DFT results

| Formula | Space group | System | Method | Remark | Result | lab value |
|---|---|---|---|---|---|---|
| La2AlGaO6 | R-3 | - | r²SCAN | - | conduction-band effective mass 1.35 m_0 | - |
| ScVTe10 | Amm2 | two-dimensional (2D) nanosheet, 1 layer | DFT-LDA | - | net magnetic moment μ 0.05 μB per atom | - |
| Al2Ga2Te2SeS | - | two-dimensional (2D) nanosheet | GGA-PBEsol | doubtful | ionization potential 4.97 eV | - |
| B3 MgTe | - | - | HSE06@PBE | - | calculated bandgap 3.10 eV | band gap 3.6 eV |
| RbCsPtI6 | F-43m | calcium atom occupying a rubidium lattice site (Ca_Rb), 1 in 4 | PET-MAD-S 1.6 (machine-learned potential) | - | substitution energy -0.88 eV | - |
| CoRu | - | (001)-oriented slab, about 12 Å thick | optB88-vdW | - | electronic DOS in a window of about ±0.2 eV centered on the Fermi energy 1.486 states/eV per atom; spin polarization around the Fermi energy -1.80 %; maximum site-projected spin moment 1.190 μB | - |
| Zn3InGaO6 | R3m | cadmium atom occupying an indium lattice site (Cd_In), 1 in 4 | GGA-PBEsol | - | a-axis length 3.289 Å; lattice parameter c 41.48 Å; mean distance between the dopant and its 6 nearest neighbours 2.252 Å; relative change in mean atomic volume 0.222 % | - |
| fluorite-type Al2Cu (110) | Fm-3m | 10.1 Å film | PBE+D4 | doubtful: it includes the strain energy of another functional's geometry | surface energy 1.65 J/m2 | - |
| HfTiSi4 (010) | Amm2 | 5.4 Å film | GGA-PBE | - | electronic DOS in a window of about ±0.2 eV centered on the Fermi energy 0.786 states/eV per atom | - |
| In2Al2As3Sb | R3m | neutral Al-on-Sb antisite, 32-atom cell, from the pure elements | MACE-MPA-0+D3(BJ) (machine-learned potential) | - | energy of formation 1.06 eV | - |
| CdHg2Te3 | C2 | gallium atom occupying a mercury lattice site (Ga_Hg), 1 in 8 | optB86b-vdW | doubtful: it includes the strain energy of another functional's geometry | substitution energy 0.17 eV | - |
| W2Te3S | - | two-dimensional (2D) nanosheet | r²SCAN | - | a-axis length 6.894 Å; cell length b 11.97 Å; average nearest-neighbor distance ⟨dNN⟩ 2.564 Å; thickness between the outermost atoms 3.850 Å; average W nearest-neighbor distance 2.410 Å | - |
| HfTi3N4 | R-3m | - | r²SCAN | - | a-axis length 3.058 Å; lattice parameter c 29.81 Å | - |
| Si2Se3S | C2 | - | GGA-PBEsol | - | volume 24.5 Å3/atom | - |
| monoclinic HfO2 (010) | - | 5.2 Å film | CHGNet 0.3.0 (machine-learned potential) | - | surface energy 1.85 J/m2 | - |
| GaP | R-3m | (0001) surface, 18.9 Å film | r2SCAN+D3(BJ) | - | calculated bandgap 0.00 eV | bulk GaP (phase not stated): band gap 2.26 eV (indirect, approximate) |
| Ca3GaAl2Sb (100) | Imm2 | 6.5 Å film | r2SCAN+D3(BJ)-ATM | - | electronic DOS in a window of about ±0.2 eV centered on the Fermi energy 0.363 states/eV per atom | - |
| Zr2CrB2 | P4/mbm | V substituting for Zr, 1 in 12 | PET-OMat-S (machine-learned potential) | not the ground state | substitution energy 0.29 eV | - |
| Si3C | R3m | - | PET-OMAD-S (machine-learned potential) | - | volume 14.5 Å3/atom | - |
| SiO2 | Pna21 | (010) surface, 14.2 Å film | GGA-PBE | - | E_vac − E_CBM 4.36 eV | SiO2 (phase not stated): electron affinity 0.9 eV |
| GaAlN2 | Pmc21 | germanium atom occupying an aluminum lattice site (Ge_Al), 1 in 8 | mBJ | - | calculated maximum gap around the Fermi energy 3.522 eV; calculated energy gap between occupied and unoccupied states 0.000 eV | - |
| YB6 (111) | Pm-3m | 9.5 Å film | r²SCAN | doubtful: it includes the strain energy of another functional's geometry | surface energy 1.37 J/m2 | - |
| InCo | Pm-3m | (110) surface, 4.3 Å film | GGA-PBEsol | doubtful | net magnetic moment μ 0.57 μB per atom | - |
| Ga3PAsSb | P3m1 | - | GGA-PBEsol | - | K0 65 GPa | - |